Computed values

| formula | symmetry | case | observed | theory | remark | refractive index (RI) | optical anisotropy Δn |
|---|---|---|---|---|---|---|---|
| pyrite FeS₂ | - | - | refractive index = 3.07 | r²SCAN | of the electrons alone, at long wavelengths | 3.89 | 0.000 |
| rock salt BaS | Fm3̄m | - | refractive index = 2.155 (at 589 nm) | PBEsol | of the electrons alone, at long wavelengths | 2.23 | 0.000 |
| thenardite (Na₂SO₄) | Fddd | - | refractive index = 1.477 (at 589 nm, 293 K), size of the birefringence = 0.015 (thenardite, single crystal, at 589 nm) | PBEsol | of the electrons alone, at long wavelengths | 1.51 | 0.0160 |
| ceria (CeO₂) | Fm3̄m | geometry from r2SCAN plus rVV10 nonlocal correlation | refractive index = 2.2 (cubic, at 5000 nm) | r²SCAN | of the electrons alone, at long wavelengths | 2.63 | 0.000 |
| GdFeO₃ | Pnma | single point on the r2SCAN geometry | - | HSE06 | on the structure from r²SCAN, of the electrons alone, at long wavelengths | 2.26 | 0.0405 |
| B1 BaO | - | - | refractive index = 1.98 (at 589 nm, made by fusion) | PBEsol | of the electrons alone, at long wavelengths | 2.07 | 0.000 |
| α-Al₂O₃ | R3̄c | - | refractive index = 1.761 (sapphire, single crystal, at 775 nm), size of the birefringence = 0.008 (corundum, ruby and sapphire varieties) | HSE06 | of the electrons alone, at long wavelengths | 1.74 | 0.00730 |
| baryte (BaSO₄) | - | - | refractive index = 1.648 (baryte, at 589.3 nm), size of the birefringence = 0.012 (baryte, single crystal, at 589 nm) | HSEsol | of the electrons alone, at long wavelengths | 1.65 | 0.0139 |
| BiSbTeSe₂ | R3m | - | - | revPBE | it relaxed far from the starting structure; of the electrons alone, at long wavelengths | 3.60 | 2.33 |
| tremolite (Ca₂Mg₅Si₈O₂₂(OH)₂) | - | - | refractive index = 1.62 (tremolite, at 589 nm, single value for birefringent crystal), size of the birefringence = 0.026 (tremolite, at 589 nm) | revPBE | of the electrons alone, at long wavelengths | 1.64 | 0.0397 |
| chalcopyrite CdGeAs₂ | - | geometry from r2SCAN plus rVV10 nonlocal correlation | refractive index = 3.55 (chalcopyrite, at 10600 nm), size of the birefringence = 0.1 (chalcopyrite, single crystal) | r2SCAN+rVV10 with independent particles and G0W0's gap | at long wavelengths | 3.70 | 0.128 |
| rutile TiO2 | P42/mnm | on the r2SCAN structure | refractive index = 2.903 (rutile, at 589 nm, higher of two principal indices), size of the birefringence = 0.287 (rutile, visible) | r2SCAN with independent particles and HSE06's gap, at 589 nm | - | 2.57 | 0.202 |